Calculated properties

KNa2GaO3 (space group #62) by r²SCAN shifted to the HSE06 gap → long-wavelength index of refraction 1.65, optical permittivity ε_opt 2.73, refractive index at 589 nm 1.68, optical birefringence (λ → ∞) 0.024, 589 nm birefringence 0.026, reciprocal dispersive power 32
BaSr2PbBr8 (space group #47) by r²SCAN+rVV10 shifted to the HSE06 gap → long-wavelength index of refraction 1.93, optical permittivity ε_opt 3.71, refractive index at 589 nm 1.98, optical birefringence (λ → ∞) 0.008, 589 nm birefringence 0.010, reciprocal dispersive power 23
α-PbO2-type MnF2 by r²SCAN+U shifted to the HSE06 gap → long-wavelength index of refraction 1.51, optical permittivity ε_opt 2.27, refractive index at 589 nm 1.52, optical birefringence (λ → ∞) 0.010, 589 nm birefringence 0.010, reciprocal dispersive power 67; vs lab value: MnF2 (P42/mnm): refractive index = 1.4 (single crystal, at 6000 nm), size of the birefringence = 0.029 (at 632 nm); MnF2 (rutile, P42/mnm): electronic permittivity = 2.25 (single crystal, along c, infrared reflectivity)
CsFePuCl6 (space group #5) by r²SCAN+U+rVV10 shifted to the HSE06 gap → long-wavelength index of refraction 1.62, optical permittivity ε_opt 2.63, refractive index at 589 nm 1.64, optical birefringence (λ → ∞) 0.025, 589 nm birefringence 0.029, reciprocal dispersive power 46
RbPCl6 (space group #15) by r²SCAN+rVV10 shifted to the HSE06 gap → long-wavelength index of refraction 1.83, optical permittivity ε_opt 3.36, refractive index at 589 nm 1.88, optical birefringence (λ → ∞) 0.015, 589 nm birefringence 0.020, reciprocal dispersive power 26
Ca2MnSbO6 (space group P-1) by r²SCAN+U shifted to the HSE06 gap → long-wavelength index of refraction 2.01, optical permittivity ε_opt 4.04, refractive index at 589 nm 2.07, optical birefringence (λ → ∞) 0.100, 589 nm birefringence 0.123, direct absorption onset at α = 1 μm⁻¹ 3.82 eV
Ag4(SO4)Te (space group #198) by r²SCAN shifted to the HSE06 gap → long-wavelength index of refraction 2.48, optical permittivity ε_opt 6.16, refractive index at 589 nm 2.86, direct absorption onset at α = 1 μm⁻¹ 1.95 eV, theoretical absorption threshold measured from the band-gap energy 0.13 eV, direct absorption onset at α = 10 μm⁻¹ 2.63 eV
Cm3NbO7 (space group Cmcm) by r²SCAN shifted to the HSE06 gap → long-wavelength index of refraction 2.18, optical permittivity ε_opt 4.76, refractive index at 589 nm 2.24, optical birefringence (λ → ∞) 0.059, 589 nm birefringence 0.069, reciprocal dispersive power 26
C4H9NO3 (space group #19) by r²SCAN+rVV10 shifted to the HSE06 gap → long-wavelength index of refraction 1.55, optical permittivity ε_opt 2.41, refractive index at 589 nm 1.57, optical birefringence (λ → ∞) 0.095, 589 nm birefringence 0.101, reciprocal dispersive power 69
CuC4ONH7Cl (space group #12) by r²SCAN+rVV10 shifted to the HSE06 gap → long-wavelength index of refraction 1.72, optical permittivity ε_opt 2.96, refractive index at 589 nm 1.76, optical birefringence (λ → ∞) 0.209, 589 nm birefringence 0.239, reciprocal dispersive power 28
GeTeSe (space group #1) by r²SCAN+rVV10 shifted to the HSE06 gap → long-wavelength index of refraction 3.48, optical permittivity ε_opt 12.1, refractive index at 589 nm 3.71, optical birefringence (λ → ∞) 0.472, 589 nm birefringence 1.317, direct absorption onset at α = 1 μm⁻¹ 0.78 eV
C6H12N6O10Zn (space group #2) by r²SCAN+rVV10 shifted to the HSE06 gap → long-wavelength index of refraction 1.71, optical permittivity ε_opt 2.94, refractive index at 589 nm 1.75, optical birefringence (λ → ∞) 0.317, 589 nm birefringence 0.349, reciprocal dispersive power 28
CaVF5 (space group C2/c) by r²SCAN+U shifted to the HSE06 gap → long-wavelength index of refraction 1.46, optical permittivity ε_opt 2.14, refractive index at 589 nm 1.47, optical birefringence (λ → ∞) 0.062, 589 nm birefringence 0.066, reciprocal dispersive power 69
SmDy2YN4 (space group P2/m) by r²SCAN shifted to the HSE06 gap → long-wavelength index of refraction 3.16, optical permittivity ε_opt 9.98, refractive index at 589 nm 2.88, optical birefringence (λ → ∞) 0.012, 589 nm birefringence 0.009, direct absorption onset at α = 1 μm⁻¹ 1.05 eV
Ag(NO3)2 (space group #15) by r²SCAN+rVV10 shifted to the HSE06 gap → long-wavelength index of refraction 2.54, optical permittivity ε_opt 6.43, refractive index at 589 nm 1.40, optical birefringence (λ → ∞) 0.914, 589 nm birefringence 0.342, direct absorption onset at α = 1 μm⁻¹ 1.54 eV
pyrite-type MgSe2 (space group Pa-3) by r²SCAN shifted to the HSE06 gap → long-wavelength index of refraction 2.50, optical permittivity ε_opt 6.25, refractive index at 589 nm 2.68, reciprocal dispersive power 9.9, direct absorption onset at α = 1 μm⁻¹ 3.06 eV, theoretical absorption threshold measured from the band-gap energy 0.42 eV
NaHS3 (space group #4) by r²SCAN shifted to the HSE06 gap → long-wavelength index of refraction 2.11, optical permittivity ε_opt 4.45, refractive index at 589 nm 2.22, optical birefringence (λ → ∞) 0.247, 589 nm birefringence 0.311, reciprocal dispersive power 12
Rb2Tl2Se3 (space group #12) by r²SCAN+rVV10 shifted to the HSE06 gap → long-wavelength index of refraction 3.18, optical permittivity ε_opt 10.1, optical birefringence (λ → ∞) 2.116, 589 nm birefringence 2.891, direct absorption onset at α = 1 μm⁻¹ 1.01 eV, theoretical absorption threshold measured from the band-gap energy 0.33 eV
RbMnI2Cl (space group #123) by r²SCAN+U+rVV10 shifted to the HSE06 gap → long-wavelength index of refraction 1.96, optical permittivity ε_opt 3.83, refractive index at 589 nm 2.02, optical birefringence (λ → ∞) 0.105, 589 nm birefringence 0.133, reciprocal dispersive power 19
GeF4 (space group #139) by r²SCAN+rVV10 shifted to the HSE06 gap → long-wavelength index of refraction 1.49, optical permittivity ε_opt 2.23, refractive index at 589 nm 1.50, optical birefringence (λ → ∞) 0.045, 589 nm birefringence 0.046, reciprocal dispersive power 84
Rb3NpPu3S8 (space group #166) by r²SCAN+rVV10 shifted to the HSE06 gap → long-wavelength index of refraction 2.24, optical permittivity ε_opt 5.00, refractive index at 589 nm 2.66, optical birefringence (λ → ∞) 0.345, 589 nm birefringence 0.836, direct absorption onset at α = 1 μm⁻¹ 2.07 eV
Na4Ni3Sb2O10 (space group C2/m) by r²SCAN+U shifted to the HSE06 gap → long-wavelength index of refraction 1.84, optical permittivity ε_opt 3.37, refractive index at 589 nm 1.87, optical birefringence (λ → ∞) 0.112, 589 nm birefringence 0.123, reciprocal dispersive power 36
LiCuSn2Cl6 (space group #146) by r²SCAN+rVV10 shifted to the HSE06 gap → long-wavelength index of refraction 2.00, optical permittivity ε_opt 4.00, refractive index at 589 nm 2.07, optical birefringence (λ → ∞) 0.072, 589 nm birefringence 0.084, reciprocal dispersive power 21
Na4OBr2 (space group I4/mmm) by r²SCAN shifted to the HSE06 gap → long-wavelength index of refraction 1.66, optical permittivity ε_opt 2.76, refractive index at 589 nm 1.70, optical birefringence (λ → ∞) 0.001, 589 nm birefringence 0.000, reciprocal dispersive power 25
C13H8Br2ClNO (space group #2) by r²SCAN+rVV10 shifted to the HSE06 gap → long-wavelength index of refraction 1.98, optical permittivity ε_opt 3.92, refractive index at 589 nm 2.15, optical birefringence (λ → ∞) 0.735, 589 nm birefringence 1.020, direct absorption onset at α = 1 μm⁻¹ 2.97 eV
K2BiPuSe4 (space group #10) by r²SCAN+rVV10 shifted to the HSE06 gap → long-wavelength index of refraction 2.49, optical permittivity ε_opt 6.20, refractive index at 589 nm 2.71, optical birefringence (λ → ∞) 0.251, 589 nm birefringence 0.438, direct absorption onset at α = 1 μm⁻¹ 2.29 eV
Na2Li2SrBi2 (space group #166) by r²SCAN+rVV10 shifted to the HSE06 gap → long-wavelength index of refraction 3.08, optical permittivity ε_opt 9.49, refractive index at 589 nm 4.23, optical birefringence (λ → ∞) 0.108, 589 nm birefringence 0.369, direct absorption onset at α = 1 μm⁻¹ 1.07 eV
ZnCoF6 (space group #148) by r²SCAN+U shifted to the HSE06 gap → long-wavelength index of refraction 1.84, optical permittivity ε_opt 3.40, refractive index at 589 nm 1.92, optical birefringence (λ → ∞) 0.021, 589 nm birefringence 0.028, reciprocal dispersive power 13
SrNi2S4 (space group #11) by r²SCAN shifted to the HSE06 gap → long-wavelength index of refraction 2.90, optical permittivity ε_opt 8.42, refractive index at 589 nm 3.59, optical birefringence (λ → ∞) 0.303, 589 nm birefringence 0.924, direct absorption onset at α = 1 μm⁻¹ 1.98 eV
zircon-type TbAsO4 by r²SCAN shifted to the HSE06 gap → long-wavelength index of refraction 1.79, optical permittivity ε_opt 3.21, refractive index at 589 nm 1.81, optical birefringence (λ → ∞) 0.088, 589 nm birefringence 0.091, reciprocal dispersive power 58
K3Li2CuF8 (space group #164) by r²SCAN shifted to the HSE06 gap → long-wavelength index of refraction 1.52, optical permittivity ε_opt 2.32, refractive index at 589 nm 1.72, optical birefringence (λ → ∞) 0.042, 589 nm birefringence 0.125, direct absorption onset at α = 1 μm⁻¹ 2.19 eV
K3MnCrO8 (space group #160) by r²SCAN shifted to the HSE06 gap → long-wavelength index of refraction 2.01, optical permittivity ε_opt 4.04, refractive index at 589 nm 2.30, optical birefringence (λ → ∞) 0.096, 589 nm birefringence 0.491, direct absorption onset at α = 1 μm⁻¹ 2.18 eV